Simulation summary

ZrAu2K2Te4 (space group P4_2/mcm) by r²SCAN+rVV10 -> cell volume per atom 32 A^3/atom
Sn6Ba2Cs (space group P-3m1) by GGA-PBE -> cell volume per atom 39 A^3/atom
Mg2PoTe (space group P3m1) by r²SCAN -> cell volume per atom 35 A^3/atom
GdRb5O4 (space group Pmmn) by r²SCAN -> cell volume per atom 25 A^3/atom
PtPd2Rb2 (space group P-3m1) by r²SCAN -> cell volume per atom 38 A^3/atom
RbCaF3 (space group Pm-3m) by r²SCAN -> cell volume per atom 18 A^3/atom; vs lab value: volume 17.56 Å³/atom (diffraction)
ThGeP2O8 (space group P-1), spin-paired calculation by r²SCAN -> cell volume per atom 13 A^3/atom
TiMgN2 (space group R-3m) by r²SCAN+rVV10 -> cell volume per atom 10 A^3/atom
RuGd4P3 (space group Pm-3m) by r²SCAN -> cell volume per atom 23 A^3/atom
ZnSnF6 (space group R-3) by PBE0 -> cell volume per atom 15 A^3/atom; vs lab value: volume 13.55 Å³/atom (diffraction)
NiBeF6 (space group Pbca) by r²SCAN+rVV10 -> cell volume per atom 12 A^3/atom
Al4Cs6O9 (space group R-3m) by GGA-PBE -> cell volume per atom 20 A^3/atom